Simulation summary

Mg2P4SiSn in I-4 was studied in r2SCAN, where its volume equals 22.8 Å³/atom. Hf2TaV3C4 in C2 was studied in MS-B86bl, where its volume equals 12.5 Å³/atom. Bi2La2PSbY2 in P2/m (under biaxial strain of -1.2% in the (100) plane) was studied in r2SCAN, where its volume equals 31.1 Å³/atom. 3R graphite (carbon) (under 1.5 GPa) was studied in rev-vdW-DF2, where its volume equals 8.4 Å³/atom. As measured, C (R-3m) at ambient pressure has a volume of 8.74 Å³/atom (diffraction). Within optPBE-vdW, Sc2OS2 in Cmc21 is found to have a volume of 16.7 Å³/atom. Within PET-OMat-S (machine-learned potential), In3Pd2 in P-3m1 (under biaxial strain of -1.6% in the (0001) plane) is found to have a volume of 20.4 Å³/atom. CoSn in P21/m was studied in r2SCAN, where its volume equals 15.8 Å³/atom. BiLaNa2S3Te in Pm ([001] axis strained uniaxially by -0.5%) was studied in r2SCAN, where its volume equals 26.9 Å³/atom. Within PBEsol, CLaMo2Si2 in P4/mmm is found to have a volume of 16.0 Å³/atom. CuAl4GaO8 in R3m was studied in MACE-MPA-0 (machine-learned potential), where its volume equals 9.8 Å³/atom. Rh4RuTi5 in P4/mmm was studied in SevenNet-0 (machine-learned potential) (remark: doubtful: it relaxed to a cell whose proportions differ from the given one's by over 8%), where its volume equals 15.0 Å³/atom. Within HSE06, hexagonal La2O3 in P-3m1 is found to have a volume of 16.3 Å³/atom. Measurements on La2O3 (Ia-3) find a volume of 18.62 Å³/atom (diffraction).